DFT results

Zr3Hf (Pm-3m, No. 221) by revPBE => DOS within ~0.2 eV of EF 1.529 states/eV per atom, mean carrier speed at the Fermi energy 4.211 10⁵ m/s
marcasite FeS2 (Pnnm, No. 58), P = 10 GPa by PBE0 (remark: doubtful: the step to a band edge, which was taken from another method's bands, may not hold here) => calculated VBM–CBM gap 2.8 eV
zinc-blende BeSe (F-43m, No. 216) by DFT (PBE) => cell volume per atom 17 Å³ per atom
CaZn2P2 (P-3m1) by LDA (VWN) => orientationally averaged effective hole mass (harmonic average) 0.210 m_0
3R-CuInO2, P = 3 GPa by DFT (PBEsol) => lowest Γ-point phonon frequency excluding acoustic modes (imaginary reported as negative) 124.2 cm^-1, average κL at 300 K 26.25 W/(m·K), phonon thermal conductivity perpendicular to the c-axis at 300 K 24.91 W/(m·K), lattice thermal conductivity in the c direction at 300 K 28.94 W/(m·K), directionally averaged lattice thermal conductivity at 300 K without isotope scattering 26.68 W/(m·K)
In2AlN3 (I-4m2) by DFT (PBEsol) => lowest Γ-point phonon frequency excluding acoustic modes (imaginary reported as negative) 102.8 cm^-1, average κL at 300 K 70.27 W/(m·K), phonon thermal conductivity perpendicular to the c-axis at 300 K 81.47 W/(m·K), directionally averaged lattice thermal conductivity at 300 K without isotope scattering 70.85 W/(m·K)
B1 ZrC by DFT (LDA) => calculated VBM–CBM gap 0.0 eV
InAl3As4 (R3m, No. 160) by DFT (PBEsol) => calculated VBM–CBM gap 0.9 eV
rock-salt NaF (Fm-3m, No. 225), P = 4.5 GPa by DFT (PBEsol) => bulk elastic modulus 70 GPa [experiment: NaF (villiaumite, Fm-3m) at ambient pressure: bulk modulus 46.7 GPa (isothermal, static compression)]
CaCN2 (R-3m), at 4 GPa by HSE06@PBE => calculated lowest direct bandgap 5.744 eV
CdZn3S4 (Cm, No. 8) by DFT (LDA) => formation energy per atom -0.8 eV per atom
MgZnAl4O8 (F-43m, No. 216) by AM05 => me* 0.36 m_0
cubic BAs (F-43m), +1.2% biaxial strain in the (001) plane by PBE+D3 => orientationally averaged effective hole mass (harmonic average) 0.223 m_0, energy difference ΔE with respect to the unstrained lattice 3.612 meV atom⁻¹, mean in-plane stress σ∥ (positive = tensile) 3.481 GPa
Sr2AsI (R-3m) by HSE06@PBE => calculated VBM–CBM gap 2.1 eV
Al4As3P (P-43m, No. 215) by DFT (PBEsol) (remark: doubtful) => mean electronic dielectric constant ε∞ 9.215, average κL at 300 K 48.72 W/(m·K), directionally averaged lattice thermal conductivity at 300 K without isotope scattering 48.72 W/(m·K), isotropically averaged refractive index n(λ → ∞) 3.036
Sc2AlN3 (I4/mmm, No. 139) by TPSS (remark: doubtful: the gap is so narrow that the bands may be inverted) => me* 0.21 m_0
half-Heusler TiCoSb (F-43m) by DFT (LDA) (remark: doubtful) => orientationally averaged effective hole mass (harmonic average) 0.759 m_0 [experiment: hole mass 1.9 m_e (half-Heusler C1b, single crystal, heavy holes, ARPES)]
ScIrSi3 (I4mm, No. 107) by DFT (r2SCAN) => formation energy per atom -0.7 eV per atom
rock-salt NiH by DFT (PBEsol) => cell volume per atom 6 Å³ per atom
LiPd2Pb (Fm-3m) by DFT (PBEsol) => cell volume per atom 16 Å³ per atom [experiment: volume 16.26 Å³/atom (diffraction)]
NbSiAs (P4/nmm, No. 129) by DFT (r2SCAN) => (ρλ)_c 60.46 10⁻¹⁶ Ω m²
SnGeO4 (Cmmm, No. 65) by DFT (PBEsol) => bulk elastic modulus 210 GPa
TiSi3C4 (P-4m2) by PET-OMat-S (machine-learned potential) => cell volume per atom 11 Å³ per atom
niccolite (NiAs), P = 10 GPa by WC => DOS within ~0.2 eV of EF 0.500 states/eV per atom
Ba2NH (R-3m) by RPBE => calculated VBM–CBM gap 1.4 eV
Li2ZrN2 (P-3m1, No. 164) by PET-OMat-S (machine-learned potential) => average κL at 300 K 9.910 W/(m·K), phonon thermal conductivity perpendicular to the c-axis at 300 K 11.95 W/(m·K), lattice thermal conductivity in the c direction at 300 K 5.838 W/(m·K), directionally averaged lattice thermal conductivity at 300 K without isotope scattering 10.13 W/(m·K)
NaCl-type CaS by DFT (PBEsol) => lattice parameter a 5.632 Å, density 2.683 g/cm³, average nearest-neighbor distance 2.816 Å [experiment: a = 5.689 Å (powder, X-ray diffraction), density 2.59 g/cm³ (oldhamite, cubic)]
Mo3Al5 (P4/mmm, No. 123) by PW91 => calculated VBM–CBM gap 0.0 eV
Ga2AlAs3 (I-4m2, No. 119), ε_[100] = +2.25%, uniaxial by DFT (PBE) => orientationally averaged effective hole mass (harmonic average) 0.124 m_0
alpha-GeTe, under biaxial strain of +2% in the (0001) plane by DFT (PBEsol) => bulk elastic modulus 40 GPa [experiment: unstrained GeTe (R3m): bulk modulus 49.9 GPa]
Mo, +1.5% shear, axes [001] and [110] by DFT (r2SCAN) => electron-phonon coupling parameter 0.420, electron mean free path at 300 K 13.24 nm [experiment: unstrained Mo (bcc, Im-3m): electron–phonon coupling constant 0.41]
rock-salt LaS, under biaxial strain of +1% in the (001) plane by WC => DOS within ~0.2 eV of EF 0.572 states/eV per atom, mean carrier speed at the Fermi energy 6.909 10⁵ m/s